MoTaC2 in P-6m2, #187
functional: r2SCAN
mean density of states in a window of roughly ±0.4 eV centred on E_F: 0.497 states/eV per atom

SnAlCuO4 in Imma, #74, oxygen-site nitrogen (2-fold site), doped with 12.5% nitrogen
functional: LDA
mean density of states in a window of roughly ±0.4 eV centred on E_F: 0.289 states/eV per atom
total spin magnetic moment of the cell: 0.000 μB
maximum spin magnetic moment on a single atom: 0.000 μB

Al5GaAs6 in C2/m, #12
functional: r2SCAN
mean density of states in a window of roughly ±0.4 eV centred on E_F: 0.234 states/eV per atom

SnTi2 in P63/mmc, #194, tin-site indium, doped with 8.33% indium
functional: r2SCAN
remark: doubtful: the average over energy may be far from the value at the Fermi level itself, and can even change the other way
mean density of states in a window of roughly ±0.4 eV centred on E_F: 0.740 states/eV per atom

SnSi2 in P3m1, neutral Sn vacancy (site 2 of 4), 36-atom cell
functional: rSCAN
mean density of states in a window of roughly ±0.4 eV centred on E_F: 0.206 states/eV per atom

Ga4Mn in Im-3m, #229
functional: PBEsol
mean density of states in a window of roughly ±0.4 eV centred on E_F: 0.372 states/eV per atom
maximum spin magnetic moment on a single atom: 1.039 μB
experiment: ordered moment = 0.8 μB (cubic PtHg4 type, for Mn, 1.5 K, neutron powder diffraction)

Sn2S2SeTe in P3m1, #156
functional: PBE+D3(BJ)
remark: doubtful
mean density of states in a window of roughly ±0.4 eV centred on E_F: 0.248 states/eV per atom

tungsten mononitride (WN) in P63/mmc, #194
functional: PBEsol
mean density of states in a window of roughly ±0.4 eV centred on E_F: 0.344 states/eV per atom

Cu3Au-type Rh3Hf, neutral vacancy on the rhodium sublattice, 32-atom supercell
functional: PBE
mean density of states in a window of roughly ±0.4 eV centred on E_F: 0.981 states/eV per atom

AlCu3 in P21/m, #11
functional: PBEsol
mean density of states in a window of roughly ±0.4 eV centred on E_F: 0.279 states/eV per atom

AgMo2KC2 in P-6m2, #187, neutral silver self-interstitial, 24-atom supercell
functional: PBEsol
remark: doubtful: the average over energy may be far from the value at the Fermi level itself, and can even change the other way
mean density of states in a window of roughly ±0.4 eV centred on E_F: 0.518 states/eV per atom

Mo3B2 in P4/mbm, #127, neutral vacancy on the molybdenum sublattice (12-fold site), 30-atom supercell
functional: PBE
mean density of states in a window of roughly ±0.4 eV centred on E_F: 0.510 states/eV per atom

copper manganese tin sulfide (Cu2MnSnS4) in Fmm2, #42
functional: LDA
mean density of states in a window of roughly ±0.4 eV centred on E_F: 0.276 states/eV per atom
spin polarization around the Fermi energy: 19.26 %
maximum spin magnetic moment on a single atom: 3.736 μB
experiment: Cu2MnSnS4 (I-42m): ordered moment = 4.28 μB (single crystal, for Mn, 2 K, single-crystal neutron diffraction)

Co5O8 in F-43m, #216, cobalt-site zinc (4-fold site), 1 out of 10
functional: LDA
remark: doubtful
mean density of states in a window of roughly ±0.4 eV centred on E_F: 0.682 states/eV per atom
spin polarization around the Fermi energy: -46.24 %

Tc in Fm-3m
functional: r2SCAN
mean density of states in a window of roughly ±0.4 eV centred on E_F: 1.028 states/eV per atom

alpha-zirconium
functional: PBE
mean density of states in a window of roughly ±0.4 eV centred on E_F: 1.127 states/eV per atom